Simulation summary

When YTiO3 (P2_1, no. 4) is calculated with r2SCAN+U, the energy of formation is -3.5 eV per atom.
When BaSr2V2O8 (R-3m, no. 166) is calculated with HSE, the calculated least direct gap is 5.57 eV, the density is 4.75 g/cm³ and the energy above competing phases is 2 meV/atom.
We ran r2SCAN+U on double perovskite La2NiTiO6 and found that its volume is 12 Å³ per atom.
When NaMgBi (Pbca) is calculated with r²SCAN, the shear modulus is 17 GPa and the Young's modulus is 43 GPa.
When Pd2AgHg (I4/mmm, no. 139) is calculated with GGA-PBEsol, the density is 13.36 g/cm³, the energy above competing phases is -12 meV/atom and the states at Fermi level is 0.24 per eV per atom.
When Ag3Sn3Ge2Sb6 (I-43m, no. 217) is calculated with HSEsol, the calculated least direct gap is 1.21 eV, the calculated band gap with spin-orbit coupling is 0.92 eV, the density is 6.53 g/cm³ and the energy above competing phases is 94 meV/atom.
We ran r²SCAN on Hf3Nb5Cu3 (I4mm, no. 107) and found that its volume is 17 Å³ per atom.
When the (0001) facet of NaMgPd3Hg4 (P6/mmm, no. 191) is calculated with r²SCAN, the work function is 3.6 eV.
When Mg2Cu2SnGe (P-4m2) is calculated with r²SCAN, the density is 5.55 g/cm³, the energy above competing phases is 47 meV/atom, the cohesive energy is 3.21 eV/atom and the states at Fermi level is 0.34 per eV per atom.
When CsLuMg2Se4 (P-3m1, no. 164) (temperature: 300) is calculated with Boltzmann equation in PET-MAD, on a structure that the potential relaxed and DFT didn't, the mean lattice thermal conductivity at 300 K by the Boltzmann equation in a learned potential is 4.15 W/(m K), the lattice thermal conductivity in its best direction at 300 K by the Boltzmann equation in a learned potential is 5.21 W/(m K), the lattice thermal conductivity in its worst direction at 300 K by the Boltzmann equation in a learned potential is 2.03 W/(m K), the ratio of the best direction's lattice thermal conductivity to the worst's at 300 K by the Boltzmann equation in a learned potential is 2.57, the mean lattice thermal conductivity with one isotope of each element at 300 K by the Boltzmann equation in a learned potential is 4.30 W/(m K) and the mean width of the phonons, as a share of their frequency, at 300 K by the Boltzmann equation in a learned potential is 1.30 %.
When Li2PdAg2 (R-3m, no. 166) is calculated with rev-vdW-DF2, the volume is 15 Å³ per atom.
We ran HSEsol on CsSr2I5 (Cmcm) and found that its net moment is 0.0 μB per atom.
We ran r²SCAN on B4 ZnO and found that its net moment is 0.0 μB per atom. When ZnO (P63mc) is measured, the saturation moment per atom is 0.0045 μB (298 K, defect-induced, 480 nm sputtered oxygen-tuned film; thicker films diamagnetic, SQUID magnetometry).
We ran anisotropic Eliashberg theory in r2SCAN on Hf5VC6 (C2/m, no. 12) and found that its superconducting temperature by anisotropic Eliashberg theory in r2SCAN is 5.0 K.
We ran r2SCAN+U on BaCo(SO4)2 (C2/m, no. 12) and found that its density is 3.85 g/cm³ and its energy above competing phases is 19 meV/atom.
We ran r²SCAN on zinc-blende GaN (temperature: 300, grain: 1) and found that its lattice thermal conductivity in its best direction at 300 K by the Boltzmann equation in r2SCAN is 224.05 W/(m K), its mean lattice thermal conductivity with one isotope of each element at 300 K by the Boltzmann equation in r2SCAN is 323.16 W/(m K), its share of the heat-carrying phonons' scattering that is by four-phonon collisions at 300 K by the Boltzmann equation in r2SCAN is 5.8 %, its free path beyond which half of the heat is carried at 300 K by the Boltzmann equation in r2SCAN is 289.7 nm, its lattice thermal conductivity along a at 300 K by the Boltzmann equation in r2SCAN is 224.05 W/(m K) and its lattice thermal conductivity along b at 300 K by the Boltzmann equation in r2SCAN is 224.05 W/(m K). Experiment gives GaN (P63mc) a thermal conductivity of 2 W/(cm K) (single crystal, 1e+18 carriers per cm³, in the basal plane, 298 K, n-type, laser flash).
When zinc-blende AlAs (F-43m, no. 216) is calculated with evGW0 from r2SCAN, the least direct gap by evGW0 is 3.29 eV. In the lab, it shows a smallest direct gap of 3.03 eV (zinc blende, 300 K).
We ran an independent-particle absorption spectrum (r2SCAN, shifted to HSE06's gap) on KHI2 (P2_1/c, no. 14) (gap: HSE06, wavelength: 589, thickness: 500) and found that its calculated height of the onset of absorption above the band gap is 0.03 eV, its refractive index at 589 nm is 1.85 and its birefringence at 589 nm is 0.375.
We ran GGA-PBEsol on the (110) surface of Pd4Ag3Cd (I4/mmm) and found that its surface energy is 1.4 J/m².
We ran r²SCAN on Ca4ZnSi7 (Fmm2, no. 42) and found that its shear modulus is 36 GPa and its Young's modulus is 91 GPa.
We ran r²SCAN on ZnBe2Se3 (I-4m2, no. 119) and found that its electronic permittivity by r2SCAN is 5.84.
When Ba2ZnN2 (I4/mmm, no. 139) is calculated with r²SCAN, the shear modulus is 25 GPa and the Young's modulus is 65 GPa.
We ran r2SCAN+rVV10 on K2Nd3Te2Se2S (R3m, no. 160) and found that its density is 5.10 g/cm³, its energy above competing phases is 37 meV/atom and its states at Fermi level is 0.15 per eV per atom.
When YTaN2 (P6_3/mmc, no. 194) is calculated with r²SCAN, the volume is 12 Å³ per atom.
We ran r2SCAN+rVV10 on ThPtBi (F-43m, no. 216) and found that its bulk modulus is 107 GPa.
We ran a Pourbaix diagram (r2SCAN, with tabulated energies of ions and oxides) on ScHf2Ta3C6 (C2/m, no. 12) (pH: 7) and found that its driving force to decompose in water at pH 7 and 1.23 V is 6.46 eV per atom, its share of its atoms other than O and H that dissolve or leave as gas at pH 7 and 1.23 V is 50 % and its volume of the solids with oxygen that it turns into at pH 7 and 1.23 V, over its own is 1.6.
When ZnAlON (Pmc21) is calculated with r2SCANh, the calculated least direct gap is 3.73 eV, the density is 4.64 g/cm³ and the energy above competing phases is -10 meV/atom.
We ran r2SCAN+U on Bi2FeAlO6 (Pc, no. 7) and found that its volume is 12 Å³ per atom.
We ran r²SCAN on W2Si3O12 (R-3c, no. 167) and found that its highest vibration at Γ, without the longitudinal shift is 1190 cm⁻¹, its share of the strongest infrared line between 770 and 1250 cm⁻¹ in the strength of all is 44 %, its strength of the strongest infrared line between 770 and 1250 cm⁻¹ is 12662 km/mol per formula unit, its strength per volume of all the infrared lines between 770 and 1250 cm⁻¹ is 86.40 km/mol per Å³ and its strongest infrared line between 770 and 1250 cm⁻¹ is 889 cm⁻¹.
When Ca4HoAl15 (R-3m, no. 166) is calculated with r²SCAN, the density is 3.12 g/cm³, the energy above competing phases is 104 meV/atom and the states at Fermi level is 0.28 per eV per atom.
We ran r²SCAN on ZnGaNbWMoO8 (Cc, no. 9) and found that its net moment is 0.0 μB per atom.
When CdZnIn4Sn2As8 (P-4, no. 81) is calculated with rev-vdW-DF2, the energy of formation is -0.2 eV per atom.